Ba2SeO5 (#42) / HSE06 hybrid DFT / calculated smallest direct gap: 4.37 eV
SrAl2SiO3N2 (#19) / HSE06 hybrid DFT / calculated smallest direct gap: 5.29 eV
CuHg2GaS4 (#121) / HSE06 hybrid DFT / calculated smallest direct gap: 1.03 eV / bandgap calculated with spin–orbit coupling (SOC): 1.02 eV
BaCoO2 (P3121) / HSE06 hybrid DFT / calculated smallest direct gap: 2.61 eV
CaSO4 (#62) / HSE06 hybrid DFT / calculated smallest direct gap: 7.57 eV
BaCaGe (#62) / HSE06 hybrid DFT / calculated smallest direct gap: 0.66 eV / bandgap calculated with spin–orbit coupling (SOC): 0.66 eV
YPS4 (#142) / HSE06 hybrid DFT / calculated smallest direct gap: 3.21 eV / crystal density: 2.99 g/cm3 / formation energy ΔEcp relative to the most competing phases: 10 meV atom⁻¹
SrB2O4 (#60) / HSE06 hybrid DFT / calculated smallest direct gap: 6.93 eV
HfP2S6 (#43) / HSE06 hybrid DFT / calculated smallest direct gap: 3.38 eV
NaSbI4 (P2/c) / HSE06 hybrid DFT / calculated smallest direct gap: 2.69 eV
BaZr2F10 (#15) / HSE06 hybrid DFT / calculated smallest direct gap: 8.30 eV / bandgap calculated with spin–orbit coupling (SOC): 8.29 eV
Sr2TeF2 (#164) / HSE06 hybrid DFT / calculated smallest direct gap: 2.63 eV
Al3Si2P3 (#160) / HSE06 hybrid DFT / calculated smallest direct gap: 1.34 eV
ordered In0.75Al0.25P (#215) / HSE06 hybrid DFT / calculated smallest direct gap: 2.01 eV / bandgap calculated with spin–orbit coupling (SOC): 1.98 eV; vs experiment: In0.75Al0.25P (alloy, P63mc): band gap 2.05 eV (nanostructure, 300 K, cathodoluminescence)
Cs3OCl (#62) / HSE06 hybrid DFT / calculated smallest direct gap: 2.91 eV
RbIn5S8 (#12) / HSE06 hybrid DFT / calculated smallest direct gap: 2.43 eV / crystal density: 4.48 g/cm3 / formation energy ΔEcp relative to the most competing phases: 3 meV atom⁻¹
CaMgS2 (R-3m) / HSE06 hybrid DFT / calculated smallest direct gap: 4.75 eV
MgTe6O13 (#148) / HSE06 hybrid DFT / calculated smallest direct gap: 4.37 eV
SrCaSn (#62) / HSE06 hybrid DFT / calculated smallest direct gap: 0.68 eV / bandgap calculated with spin–orbit coupling (SOC): 0.64 eV
Li2SrSiSe4 (#121) / HSE06 hybrid DFT / calculated smallest direct gap: 2.81 eV
Hg2Cd2ZnSe5 (#119) / HSE06 hybrid DFT / calculated smallest direct gap: 0.78 eV
CaBeSbH (P3m1) / HSE06 hybrid DFT / calculated smallest direct gap: 2.50 eV
Ba4SbAsO (#107) / HSE06 hybrid DFT / calculated smallest direct gap: 1.20 eV
TlFeF6 (#148) / r2SCAN+U / calculated smallest direct gap: 3.23 eV
AgCuIn2S4 (#121) / HSE06 hybrid DFT / calculated smallest direct gap: 1.15 eV / crystal density: 4.77 g/cm3 / formation energy ΔEcp relative to the most competing phases: 9 meV atom⁻¹
Al5Sb3Te3 (Pmm2) / HSE06 hybrid DFT / calculated smallest direct gap: 1.59 eV
RhSbAs (#14) / r2SCANh / calculated smallest direct gap: 0.87 eV / crystal density: 8.52 g/cm3 / formation energy ΔEcp relative to the most competing phases: -24 meV atom⁻¹; vs experiment: band gap 0.4 eV (ceramic, 300 to 500 K, approximate thermal gap, sintered sample, resistivity vs temperature), density 8.55 g/cm³ (arsenopyrite, 298 K)
Li3RhH4 (#63) / HSE06 hybrid DFT / calculated smallest direct gap: 1.15 eV
Ag2BeSiS4 (#82) / HSE06 hybrid DFT / calculated smallest direct gap: 3.52 eV / bandgap calculated with spin–orbit coupling (SOC): 3.37 eV
Ba4Ga2O7 (P21/c) / HSE06 hybrid DFT / calculated smallest direct gap: 5.19 eV
HfMoSb4 (#8) / r2SCANh / calculated smallest direct gap: 0.08 eV / crystal density: 9.21 g/cm3 / formation energy ΔEcp relative to the most competing phases: -8 meV atom⁻¹
Ca3Si4 (P63/m) / r2SCAN meta-GGA / calculated smallest direct gap: 0.56 eV